Simulation summary

vdW-DF-cx run on ordered Mg0.5Hg0.5Se [P3m1, #156], uniaxial [1-100] strain of -2.25% finished: volume = 28.5 Å³ per atom
r2SCAN meta-GGA run on ordered Ta0.75Nb0.25C [C2/m, #12] finished: lattice constant a = 10.49 Å, lattice constant b = 3.161 Å, lattice constant c = 5.478 Å, density = 12.70 g/cm³, mean distance to the nearest neighbour = 2.231 Å, β of the conventional cell = 100.1 °
TPSS run on NaLaHf2O6 [P4/mmm, #123], fixed NaLaTi2O6 cell (remark: doubtful) finished: hole mass (harmonic mean over directions) = 0.752 m_e
DFT (PBEsol) run on SnSi11 [P3m1, #156] finished: volume = 21.1 Å³ per atom
revPBE run on Sn2Sb2O7 [P21/c] finished: computed band gap = 1.57 eV
vdW-DF-cx run on AuCuSn8 [C222, #21], uniaxial [010] strain of +1.6% finished: volume = 25.1 Å³ per atom
WC run on FeCl2 [C2/m, #12] (remark: not the ground state) finished: largest spin moment on one atom = 3.464 μB [measured: FeCl2 (hexagonal, R-3m): ordered moment 4.4 μB (for Fe, neutron diffraction)]
PBE+D3(BJ) run on InGa3Te2Se2 [P3m1], -4.5% biaxial strain in the (0001) plane finished: lattice constant a = 3.813 Å, lattice constant c = 16.82 Å, density = 5.777 g/cm³, mean distance to the nearest neighbour = 2.555 Å, shortest distance from Ga to its first shell of neighbours = 2.446 Å, longest distance from Ga to its first shell of neighbours = 2.613 Å
vdW-DF-cx run on WC-type WN finished: density of states within about 0.2 eV of the Fermi level = 0.514 states/eV per atom, mean Fermi velocity = 7.034 10⁵ m/s
PET-OMat-S+D3(BJ) (machine-learned potential) run on Ta3SbO10 [Pm, #6], uniaxial [010] strain of +2.25% finished: energy relative to the unstrained cell = 12.94 meV/atom, uniaxial stress, positive in tension = 13.23 GPa
PET-MAD-S 1.6 (machine-learned potential) run on Ag4CuAl5 [P-6m2, #187], uniaxial [0001] strain of -2.25% finished: volume = 15.8 Å³ per atom
PBE+D3(BJ) run on GeF4 [I4/mmm, #139] finished: density = 3.891 g/cm³, mean distance to the nearest neighbour = 1.797 Å, lattice constant a = 3.837 Å, lattice constant c = 8.617 Å, mean distance from the Ge site to its 6 nearest neighbours = 1.851 Å [measured: GeF4 (I-43m): density 3.148 g/cm³ (solid)]
GFN1-xTB (tight binding) run on SnSi5 [P3m1, #156] finished: volume = 23.4 Å³ per atom
DFT (PBEsol) run on In2Al2PSb3 [Pmm2, #25] finished: transverse speed of sound in a polycrystal = 2.347 km/s, elastic Debye temperature = 252.8 K
MACE-MPA-0 (machine-learned potential) run on Ca2ZrTaO6 [P4/mmm, #123] finished: lowest optical phonon at the zone centre (negative if imaginary) = -206.9 cm⁻¹
SevenNet-0 (machine-learned potential) run on GeSi6C7 [R3m] finished: lowest optical phonon at the zone centre (negative if imaginary) = 90.20 cm⁻¹
DFT (PBE) run on InAsO4 [P3121, #152] (remark: doubtful: it includes the strain energy of another functional's geometry) finished: energy of formation = -1.26 eV per atom [measured: InAsO4 (phase not stated): formation enthalpy -233.8 kcal/mol (298 K)]
PET-OMAD-S (machine-learned potential) run on Ge7C [C2/m, #12] finished: bulk modulus = 78 GPa
DFT-LDA run on In3TeSeS, sheet finished: computed band gap = 1.53 eV
r2SCAN meta-GGA run on L10 FePd, at 10 GPa finished: density of states within about 0.2 eV of the Fermi level = 0.572 states/eV per atom, mean Fermi velocity = 5.322 10⁵ m/s, spin polarisation near the Fermi level = -55.76 %, largest spin moment on one atom = 3.167 μB [measured: FePd (P4/mmm) at ambient pressure: ordered moment 3.01 μB (for Fe, extrapolated from room temperature to 0 K, by neutron diffraction)]
PW91 run on Hf3Si3As8 [Imm2] (remark: doubtful: it includes the strain energy of another functional's geometry) finished: energy of formation = -0.19 eV per atom
MACE-MPA-0 (machine-learned potential) run on W3Si [P42/nbc, #133] finished: energy of formation = -0.06 eV per atom
PET-OMat-S (machine-learned potential) run on Pt4Ga7Al [Amm2] finished: volume = 18.0 Å³ per atom
DFT (PBE) run on PtGe2 [P6/mmm, #191] finished: energy of formation = 0.24 eV per atom